DFT results

r2SCAN run on D019 Ti3Ga, (0001)-oriented surface, 20.7 Å thin film finished: work function Φ = 4.13 eV
PBE run on orthorhombic CrCTe (space group Pmn21, orthorhombic), (100)-oriented surface, 5.1 Å thin film finished: work function Φ = 4.49 eV
r2SCAN run on monoclinic CuF2, (001)-oriented surface, 7.0 Å thin film finished: work function Φ = 7.53 eV
PW91 run on PdSeS (space group P21/c), (001) surface, 11.3 Å film finished: work function Φ = 5.13 eV
WC run on orthorhombic ordered BaGe0.5Si0.5 (space group Amm2, orthorhombic), (010)-oriented surface, 10.0 Å thin film finished: work function Φ = 2.70 eV
PBE run on Au, (001) film, ~10 Å thick, outermost Au replaced by Fe finished: work function Φ = 4.20 eV
LDA run on orthorhombic FeCoNi2B2 (space group Fmm2, orthorhombic), (110)-oriented surface, 3.6 Å thin film finished: work function Φ = 4.55 eV
PBE run on tetragonal ZnBi2O6 (space group P42/mnm, tetragonal), (001)-oriented surface, 9.9 Å thin film finished: work function Φ = 6.79 eV
PBE run on Pt3Zn, (111) film, ~9 Å thick, outermost Zn replaced by Al finished: work function Φ = 5.18 eV
optB88-vdW run on Co2B, (101) film, ~8 Å thick finished: work function Φ = 4.72 eV
r2SCAN+rVV10 run on WGeSi (space group Cmcm), (001) surface, 11.6 Å film finished: work function Φ = 4.45 eV
LDA run on B2 NiAl (space group Pm-3m), (110) surface, 12.1 Å film finished: work function Φ = 4.80 eV; vs lab value: work function = 4.8 eV (single crystal, (110) face)
PBEsol run on monoclinic ordered Ta0.5Nb1.5VC3 (space group C2/m, monoclinic), (100)-oriented surface, 13.8 Å thin film finished: work function Φ = 4.21 eV
PBE run on orthorhombic ordered W0.25Mo0.75 (space group Cmme, orthorhombic), (110)-oriented surface, 3.9 Å thin film finished: work function Φ = 4.14 eV
PBEsol run on tetragonal Ta2NbRu3 (space group P4/mmm, tetragonal), (110)-oriented surface, 8.6 Å thin film finished: work function Φ = 4.63 eV
PBEsol run on monoclinic ordered Ta0.5Nb0.5P2 (space group Cm, monoclinic), (010)-oriented surface, 4.9 Å thin film finished: work function Φ = 4.43 eV
PBE run on trigonal Ge2SiC (space group P3m1, trigonal), (11-20)-oriented surface, 3.6 Å thin film finished: work function Φ = 4.29 eV
PBEsol run on cubic Mo (space group Im-3m, cubic), (001)-oriented surface, 7.9 Å thin film finished: work function Φ = 3.98 eV; vs lab value: work function = 4.53 eV (bcc, single crystal, (001) face)
BLYP run on trigonal NbWCN (space group P3m1, trigonal), (11-20)-oriented surface, 5.9 Å thin film finished: work function Φ = 3.63 eV
PBEsol run on rhombohedral RhPt (space group R-3m, rhombohedral), (11-20)-oriented surface, 8.2 Å thin film finished: work function Φ = 5.18 eV
LDA run on hexagonal close-packed Cd, (10-11)-oriented surface, 9.5 Å thin film (remark: doubtful: the cells may differ in a second way, such as a distortion that only some of them made, so their differences needn't come from the stated change) finished: work function Φ = 4.33 eV; vs lab value: Cd (P63/mmc): work function = 4.1 eV (average value)
BLYP run on hexagonal LuAl3 (space group P63/mmc, hexagonal), (0001)-oriented surface, 9.2 Å thin film finished: work function Φ = 3.30 eV
HSE06 run on hexagonal graphite (C), sheet, 2-layer stack (remark: doubtful) finished: work function Φ = 4.33 eV; vs lab value: C (P63/mmc): work function = 4.8 eV (film, 7 layers, Kelvin probe force microscopy in ultra-high vacuum)
LDA run on rhombohedral GeSi3C3Sn (space group R3m, rhombohedral), (11-20)-oriented surface, 5.0 Å thin film finished: work function Φ = 4.69 eV